At the r2SCAN+rVV10 level, Ba8Ag3Au intermetallic (R-3m, #166) shows a calculated band gap E_g of 0.00 eV. At the DFT-HSE06 level, SmTbGeCl2 (P3m1, #156) (remark: 4f levels left out) shows a calculated band gap E_g of 0.37 eV. According to DFT-HSE06, Ge2SiSe6 (C2/c, #15) has a calculated band gap E_g of 1.99 eV. At the DFT-HSE06 level, Co2Pt intermetallic (Immm, #71) shows a calculated band gap E_g of 0.00 eV. At the DFT-HSE06 level, Cu5O2(SeO3)2Cl2 (P21/c) shows a calculated band gap E_g of 3.30 eV. According to DFT-HSE06, calcium cobalt rhodium oxide (Ca2CoRhO6) (P-1, #2) has a calculated band gap E_g of 0.43 eV. At the DFT-HSE06 level, Zr2GeSi (P2_1/m, #11) shows a calculated band gap E_g of 0.00 eV. According to DFT-HSE06, NiRuIr2 intermetallic (Pmmm, #47) has a calculated band gap E_g of 0.00 eV. According to DFT-r2SCAN, CsAc(CO3)2 (C2/c, #15) has a calculated band gap E_g of 5.20 eV. At the DFT-HSE06 level, CsCaP3O9 (Pnma, #62) shows a calculated band gap E_g of 7.15 eV. According to DFT-HSE06, rhodium selenide (RhSe2) (Pnnm, #58) has a calculated band gap E_g of 0.00 eV. When RhSe2 (phase not stated) is measured, the optical gap is 0.6 eV (300 K, direct). At the DFT-HSE06 level, Sc5PTe5 (C2/m) shows a calculated band gap E_g of 0.00 eV. At the DFT-HSE06 level, Ga2Te2Se (Imm2, #44) shows a calculated band gap E_g of 1.90 eV. In experiments on Ga2Te2Se (defect zincblende with ordered vacancy planes, F-43m), the band gap is 1.22 eV (optical transmission and reflectance). According to DFT-HSE06, C18H32CdN6O8 (C2) has a calculated band gap E_g of 6.28 eV. At the DFT-HSE06 level, BaNi(SeO3)2 (C2/c, #15) shows a calculated band gap E_g of 3.50 eV. According to DFT-HSE06, cesium samarium silver telluride (CsSm2Ag3Te5) (Cmcm, #63) (remark: 4f levels left out) has a calculated band gap E_g of 1.56 eV.